We ran HSE06+D3(BJ) on a sheet of gallium selenide (GaSe) (on the lattice of GaTe) and found that its electron affinity (EA) is 5.04 eV. We ran PBE+U on In3MnFe2O9 (space group Cmcm) and found that its V/N is 12.2 Å³ per atom. When CdSnSSe (space group Pmm2) is calculated with GGA-PBE, the density ρ is 5.639 g/cm³, the mean distance to the closest neighbouring atom is 2.743 Å, the length of lattice vector a is 4.194 Å, the lattice parameter b is 5.643 Å, the c-axis lattice parameter is 4.257 Å and the avg. NN distance at the Cd site (6 neighbors) is 2.970 Å. We ran PBEsol+D3(BJ)-ATM on NaMgSb (space group P4/nmm) and found that its compression modulus is 32 GPa. We ran rev-vdW-DF2 on ordered Si0.5Ge0.5 (space group P63/mmc) and found that its near-Fermi-level density of states (DOS, window half-width ≈ 0.2 eV) is 0.344 states/eV per atom. When marcasite-type RuP2 (space group Pnnm) (-3% biaxial strain in the (100) plane) is calculated with GGA-PBEsol, the longest Ru bond length in the first coordination shell is 2.348 Å and the out-of-plane strain normal to (100) is 2.061 %. When α-iron(II) sulfate is calculated with PBE+U, the max. atomic spin moment m_s is 3.618 Bohr magnetons. Experiment gives it an ordered moment of 4.1 μB (orthorhombic, for Fe, 4.2 K). When CdHg2S3 (space group Cm) (-3% biaxial strain in the (100) plane) is calculated with GGA-PBEsol, the longest S bond length in the first coordination shell is 2.535 Å and the out-of-plane strain normal to (100) is 2.930 %. When NbV2In (space group Ama2) (+1.5% biaxial strain in the (001) plane) is calculated with GGA-PBE, the V/N is 16.9 Å³ per atom. We ran PET-MAD-S 1.6 (machine-learned potential) on In4GaBN6 (space group Cm) and found that its ΔH_f is -0.27 eV atom⁻¹. We ran GGA-PBEsol on tellurium (Te) (space group C2/m) (at 0.5 GPa) (remark: doubtful: the k-mesh, or the interpolation on it, may be too coarse) and found that its near-Fermi-level density of states (DOS, window half-width ≈ 0.4 eV) is 0.447 states/eV per atom. We ran GGA-PBE on CuAu-ordered Ga2PAs (space group P-4m2) and found that its Debye temperature derived from elastic moduli is 371.2 K. When cubic HfO2 (space group Fm-3m) is calculated with r2SCAN meta-GGA, the V/N is 10.6 Å³ per atom. As measured, it has a volume of 11.15 Å³/atom (diffraction). We ran GGA-PBEsol on BaTiO2S (space group Pmm2) (-2.4% biaxial strain in the (010) plane) and found that its length of lattice vector a is 3.619 Å, its lattice parameter b is 4.804 Å, its c-axis lattice parameter is 4.770 Å, its density ρ is 4.991 g/cm³, its mean distance to the closest neighbouring atom is 2.149 Å and its minimum distance from Ba to its nearest neighbors is 2.949 Å. We ran HSE06@PBE on CdSnO2 (space group P4mm) and found that its computed band-gap energy is 1.05 eV. When LiMgO2 (space group P4/mmm) (at 10 GPa) is calculated with GGA-PBEsol, the length of lattice vector a is 3.791 Å, the c-axis lattice parameter is 2.601 Å, the density ρ is 2.810 g/cm³, the mean distance to the closest neighbouring atom is 1.996 Å and the avg. NN distance at the O site (2 neighbors) is 1.895 Å.